{"compound": "AsInS4", "space_group": "P2/m, No. 10", "system": "two-dimensional crystal, number of layers: 1", "method": "PBE", "work function φ [eV]": 5.98}
{"compound": "ScCoSi", "space_group": "Pnma", "system": "(010) surface, 4.0 Å film", "method": "PBE", "work function φ [eV]": 2.99}
{"compound": "MoRe2Ti(110) surface", "space_group": "Fm-3m, No. 225", "system": "11.0 Å slab", "method": "PBE", "work function φ [eV]": 4.66}
{"compound": "GaSe", "system": "neutral point defect v_Ga in a sheet, 36-atom host supercell", "method": "PBEsol", "work function φ [eV]": 5.66}
{"compound": "orthorhombic PtSi(010) surface", "system": "3.6 Å slab", "method": "LDA", "work function φ [eV]": 5.18, "observed": "PtSi (Pnma): work function = 5.4 eV (approximate mid-value of reported values)"}
{"compound": "C11b CuZr2(110) surface", "system": "6.8 Å slab", "method": "LDA", "work function φ [eV]": 4.17}
{"compound": "AgAl2Cu", "system": "(110)-oriented film, t ≈ 8 Å, outermost Ag atoms replaced with Pd", "method": "PBE", "work function φ [eV]": 4.24}
{"compound": "CoNiSi2", "system": "(110)-oriented film, t_film ≈ 9 Å, surface ∥ parent {110}_tet, Fe replacing the outermost Co", "method": "r²SCAN", "remark": "doubtful", "work function φ [eV]": 4.83}
{"compound": "N2Ti3(0001) surface", "space_group": "R-3c, No. 167", "system": "4.8 Å slab", "method": "PBEsol", "work function φ [eV]": 4.62}
{"compound": "1T-S2Ta", "system": "two-dimensional crystal, 2-layer", "method": "rev-vdW-DF2", "work function φ [eV]": 5.30, "observed": "S2Ta (P-3m1): work function = 5.2 eV"}
{"compound": "L12 Cu3Pt(111) surface", "system": "10.8 Å slab", "method": "r²SCAN", "work function φ [eV]": 5.06}
{"compound": "AlAs", "system": "(001)-oriented film, t ≈ 8 Å, outermost Al atoms replaced with In", "method": "PBE", "work function φ [eV]": 4.26}
{"compound": "hexagonal Ni3Sn(10-10) surface", "system": "9.1 Å slab", "method": "PBEsol", "work function φ [eV]": 4.51}
{"compound": "Al4CuRh(100) surface", "space_group": "I422, No. 97", "system": "6.0 Å slab", "method": "r²SCAN", "work function φ [eV]": 4.41}
{"compound": "Ni2Si2Y(100) surface", "space_group": "I4/mmm, No. 139", "system": "4.0 Å slab", "method": "LDA", "work function φ [eV]": 4.41}
{"compound": "Ag2Mg(001) surface", "space_group": "Immm, No. 71", "system": "8.8 Å slab", "method": "LDA", "work function φ [eV]": 4.52}
{"compound": "Ti2CN", "space_group": "Pmmn", "system": "(010) surface, 4.2 Å film", "method": "PBEsol", "work function φ [eV]": 3.19}
{"compound": "CSTi4(100) surface", "space_group": "I-4m2, No. 119", "system": "4.5 Å slab", "method": "PBE", "work function φ [eV]": 3.63}
{"compound": "Cu2La(11-20) surface", "space_group": "P6/mmm, No. 191", "system": "4.3 Å slab", "method": "PBEsol", "work function φ [eV]": 3.66}
{"compound": "ordered Mg0.6Zn0.4O(100) surface", "space_group": "C2/m, No. 12", "system": "17.3 Å slab", "method": "PBE", "work function φ [eV]": 5.31}
{"compound": "CuTa3(111) surface", "space_group": "Pm-3m, No. 221", "system": "9.3 Å slab", "method": "PW91", "work function φ [eV]": 4.34}
{"compound": "NbS4W", "space_group": "Pmma, No. 51", "system": "two-dimensional crystal, number of layers: 1", "method": "PBE", "work function φ [eV]": 5.90}
{"compound": "RuIrZnSn", "space_group": "P4mm", "system": "(110) surface, 4.4 Å film", "method": "PBEsol", "work function φ [eV]": 4.64}
{"compound": "MoN2Zr(11-20) surface", "space_group": "P-6m2, No. 187", "system": "5.9 Å slab", "method": "PBEsol", "work function φ [eV]": 3.76}